## LiAgO (space group No. 15), at a pressure of 2.5 GPa
DFT-PBEsol results
volume: 12.4 Å³/atom

## Pb5SSe4 (space group I4/mmm), -2.25% biaxial strain in the (110) plane
MACE-MPA-0 (machine-learned potential) results
volume: 28.6 Å³/atom

## B7N6As (space group No. 119)
SevenNet-l3i5 (machine-learned potential) results
remark: doubtful: it relaxed to a cell whose proportions differ from the given one's by over 8%
lowest optical phonon at the zone centre (negative if imaginary): 120.2 cm⁻¹

## WZrS3Se (space group P3m1)
PBE+D3(BJ) results
volume: 20.0 Å³/atom

## In8P3NAs4 (space group No. 160)
PBE+D3(BJ) results
remark: doubtful: it includes the strain energy of another functional's geometry
energy of formation: -0.09 eV/atom

## CaCoSi2O6 pyroxene
MACE-MPA-0 (machine-learned potential) results
volume: 11.6 Å³/atom
lab value: volume 11.09 Å³/atom (diffraction)

## AcH2 (space group No. 225), uniaxial [111] strain of -0.75%
DFT-r2SCAN results
lowest optical phonon at the zone centre (negative if imaginary): 785.9 cm⁻¹

## SrSnO3 (space group No. 74), -0.75% biaxial strain parallel to (001)
DFT-PBE results
longest distance from Sn to its first shell of neighbours: 2.078 Å
strain normal to the (001) plane: 0.493 %

## B2 TaRu (space group Pm-3m)
r2SCAN+rVV10 results
volume: 15.7 Å³/atom
lab value: volume 16.19 Å³/atom (diffraction)

## Sr2ZrVO6 (space group No. 123), +3% biaxial strain parallel to (001)
PET-OMat-S (machine-learned potential) results
energy relative to the unstrained cell: 21.69 meV/atom
mean in-plane stress, positive in tension: 8.006 GPa

## ordered Hg0.5Zn0.5S (space group No. 156)
DFT-PBE results
remark: without LO-TO splitting
top optical phonon: 307 cm-1

## MoPF (space group No. 187)
rev-vdW-DF2 results
volume: 14.9 Å³/atom

## CdSnGe2O7 (space group C2), -2.4% biaxial strain in the (001) plane, other dimensions held
DFT (LDA) results
mean electron mass: 0.26 m_e

## ordered ZnS0.875Se0.125 (space group No. 156)
MACE-MPA-0 (machine-learned potential) results
energy of formation: -0.80 eV/atom

## Mg2Cd3ZnTe6 (space group C222), -0.5% uniaxial strain along [100]
HSE06@PBE results
theoretical band gap: 1.99 eV

## rock-salt RbF (space group Fm-3m)
DFT-PBE results
mean electronic relative permittivity: 2.060
long-wavelength refractive index (mean over directions): 1.435
birefringence (extraordinary less ordinary index): 0.000
lab value: electronic permittivity 1.9 (NaCl type, infrared reflectivity oscillator fit), refractive index 1.396 (cubic, at 589 nm)

## MnFe2Ni3 (space group No. 10), +3% equibiaxial strain in (001), other strain components zero
MACE-MPA-0 (machine-learned potential) results
energy relative to the unstrained cell: 23.89 meV/atom
mean in-plane stress, positive in tension: 10.19 GPa

## H2SO4 (space group No. 19)
rev-vdW-DF2 results
mean electron mass: 0.57 m_e

## ordered Ta0.5Nb0.5VO5 (space group No. 6), uniaxial [010] strain of +2%
DFT-PBE results
hole mass (harmonic mean over directions): 2.478 m_e
energy relative to the unstrained cell: 3.047 meV/atom
uniaxial stress, positive in tension: 3.810 GPa

## Na2Au2PbGe (space group No. 8)
DFT-r2SCAN results
density of states within about 0.2 eV of the Fermi level: 0.269 states/eV per atom

## MoSe2, nanosheet, in the MoS2 lattice
DFT-PBEsol results
theoretical smallest direct gap: 1.957 eV

## GaZn (space group No. 123), in the AgZn lattice
DFT-PBE results
remark: without LO-TO splitting
top optical phonon: 138 cm-1

## B2 AlRu
rev-vdW-DF2 results
elastic constant C44: 128.2 GPa

## B1 NbC
DFT-PBEsol results
elastic constant C44: 173.8 GPa
Poisson's ratio (Hill average): 0.227
longitudinal speed of sound in a polycrystal: 8.767 km/s
transverse speed of sound in a polycrystal: 5.211 km/s
elastic Debye temperature: 772.4 K
lab value: C44 150 GPa (rock salt, single crystal), Poisson's ratio 0.227, Debye temperature 740 K (NaCl type, from elastic constants)

## WGeSi (space group No. 8), uniaxial [010] strain of +2%
MACE-MPA-0 (machine-learned potential) results
volume: 14.6 Å³/atom

## Hf2ZrCN2 (space group No. 5), +2.4% biaxial strain parallel to (001)
r2SCAN+rVV10 results
density of states within about 0.4 eV of the Fermi level: 0.266 states/eV per atom

## ZrCo3B2 (space group P6/mmm), +2% uniaxial strain along [11-20]
DFT-r2SCAN results
lowest optical phonon at the zone centre (negative if imaginary): 154.0 cm⁻¹

## Hf2TiNbN4 (space group No. 65), +1% equibiaxial strain in (001), other strain components zero
DFT-PBEsol results
density of states within about 0.2 eV of the Fermi level: 0.408 states/eV per atom
energy relative to the unstrained cell: 4.383 meV/atom
mean in-plane stress, positive in tension: 6.814 GPa

## Y2Fe3Co4B3 (space group No. 191)
DFT-PBE results
volume: 11.8 Å³/atom

## SnSiO4 (space group C2), +1.6% uniaxial strain along [010], other dimensions held
DFT (LDA) results
remark: doubtful
hole mass (harmonic mean over directions): 4.767 m_e

## B2AsN (space group No. 160)
DFT-PBEsol results
density of states within about 0.2 eV of the Fermi level: 0.071 states/eV per atom

## In8PAs7 (space group Pm)
PET-OMAD-S (machine-learned potential) results
volume: 27.9 Å³/atom